Computed values

4H-tin(IV) sulfide (P6_3mc), +1% uniaxial strain along [11-20] by r²SCAN+D3(BJ) → onset of strong absorption (10 per μm) 2.704 eV, reflectance at 589 nm 25.77 %, refractive index at 589 nm 3.062, extinction coefficient at 589 nm 0.029, refractive index at 193 nm 2.473, extinction coefficient at 193 nm 2.374; vs experiment: unstrained SnS2 (P-3m1): refractive index = 2.85 (in the basal plane)
Al4 Ir3 Ti1 (P2/m) by r2SCAN → density 10.77 g/cm³, mean distance to the nearest neighbour 2.594 Å, lattice constant a 4.259 Å, lattice constant b 2.981 Å, lattice constant c 8.897 Å, β of the conventional cell 90.01 °
Ag2 Ga1 La4 Zn1 (R-3m) by PBEsol → density of states within about 0.2 eV of the Fermi level 1.139 states/eV per atom
Mo1 O8 W1 Zr1 (Cm), at 12 GPa by MGGAC → mean electron effective mass 2.71 m_e
Ag3 Al5 (Cm), -2% biaxial strain in the (001) plane by EAM (force field) → volume 16 Å³/atom
ordered Zn4Al0.5Ga0.5 (C2/m), -1% biaxial strain in the (001) plane by HISS (remark: doubtful) → energy relative to the unstrained cell 1.436 meV/atom
Ba1 O8 V3 (C2/m) by r2SCAN → lattice constant a 8.742 Å, lattice constant b 5.521 Å, lattice constant c 7.538 Å, density 3.824 g/cm³, mean distance to the nearest neighbour 1.808 Å, β of the conventional cell 93.45 °
MoZrSnSe6 (P312) by TM (remark: doubtful: it includes the strain energy of another functional's geometry) → formation energy -0.7 eV/atom
Cu1 Ni3 Sn3 (Cm), on the lattice of AuNi3Sn3 by PBEsol → density of states within about 0.2 eV of the Fermi level 0.489 states/eV per atom
CoNi3Ag2 (P3m1) by r2SCAN → density of states within about 0.2 eV of the Fermi level 1.003 states/eV per atom, spin polarisation near the Fermi level -72.00 %, largest spin moment on one atom 1.996 μB
C4H11NO2Te (Pmn2_1) by rVV10 → theoretical smallest direct gap 2.031 eV
Bi2 Sb2 Sc2 Te9 (Cm) by r²SCAN+D3(BJ) → shortest distance from Sc to its first shell of neighbours 2.917 Å, longest distance from Sc to its first shell of neighbours 3.020 Å
Li2CN2 (I4/mmm) by LDA (remark: without LO-TO splitting) → highest zone-center phonon frequency 2096 cm-1; vs experiment: highest zone-centre phonon = 2035 cm⁻¹ (powder, diffuse-reflectance FTIR)
Ru2RhCo4Ni (P4/mmm) by rVV10 → net magnetic moment 0.6 μB/atom
P3 W2 (C2/m) by HSE06 → volume 15 Å³/atom
Hf2 Ni1 Si4 Ti1 (Pmm2) by PET-OMat-S (machine-learned potential) (remark: without LO-TO splitting) → highest zone-center phonon frequency 387 cm-1
Pd8 Rh1 (I4/mmm), +1.5% biaxial strain in the (001) plane by SCAN+rVV10 → density of states within about 0.2 eV of the Fermi level 2.071 states/eV per atom
YHCl2 (P63/mmc), -0.5% uniaxial strain along [1-100] by HSE06+D3(BJ) (remark: doubtful: the result may have an error that comes from the set-up or the analysis) → mean electron effective mass 0.94 m_e
Li2ZnSn (F-43m) by r2SCAN → shear modulus (Hill average) 32.39 GPa, Young's modulus (Hill average) 79.14 GPa, elastic constant C11 69.38 GPa, elastic constant C12 36.40 GPa, elastic constant C44 50.78 GPa, Poisson's ratio (Hill average) 0.222
Au15AgSn4 (P4/mmm), on the lattice of Pd15AgSn4 by PBEsol → mean distance to the nearest neighbour 2.788 Å, mean distance from the Au site to its 12 nearest neighbours 2.803 Å
CoNiCu3 (Fmm2), I4mm order by PBEsol → lattice constant a 3.508 Å, lattice constant b 3.513 Å, lattice constant c 17.74 Å, density 9.367 g/cm³, mean distance to the nearest neighbour 2.452 Å
FePt5 (P4/mmm) by r2SCAN → density of states within about 0.2 eV of the Fermi level 1.060 states/eV per atom, spin polarisation near the Fermi level -29.65 %, largest spin moment on one atom 3.317 μB
Ag1 Sc4 Zr1 (P4/mmm), +2.4% biaxial strain in the (001) plane, other dimensions held by MACE-MPA-0 (machine-learned potential) → energy relative to the unstrained cell 9.993 meV/atom, mean in-plane stress, positive in tension 2.845 GPa
Hf8Ni (I4/mmm), on the lattice of Ta8Ni by r2SCAN → theoretical band gap 0.0 eV
Hg1 Mg2 Te3 (Imm2) by AM05 → lowest optical phonon at the zone centre (negative if imaginary) 32.52 cm⁻¹
CoPdSi4 (R-3m) by r2SCAN → volume 14 Å³/atom
Ag1 Cl6 Rb1 Si1 (P312), at 4 GPa by r2SCAN → median energy of the optical transitions 10.16 eV
C12H8AuN5O3 (C2) by rVV10 → volume 11 Å³/atom
GaAl4PAs4 (Imm2) by PBEsol → hole mass (harmonic mean over directions) 0.228 m_e
Y2Fe8SiGe (Immm) by MVS → density of states within about 0.4 eV of the Fermi level 0.729 states/eV per atom, spin polarisation near the Fermi level -40.71 %, largest spin moment on one atom 2.651 μB
Al1 In1 S8 W2 (Cm) by r²SCAN-L → onset of strong absorption (10 per μm) 1.118 eV, reflectance at 589 nm 42.89 %, refractive index at 589 nm 3.195, extinction coefficient at 589 nm 2.186, refractive index at 193 nm 2.190, extinction coefficient at 193 nm 1.779
AgSnBi (I4mm) by r²SCAN+SOC (remark: doubtful) → mean Fermi velocity 8.245 10⁵ m/s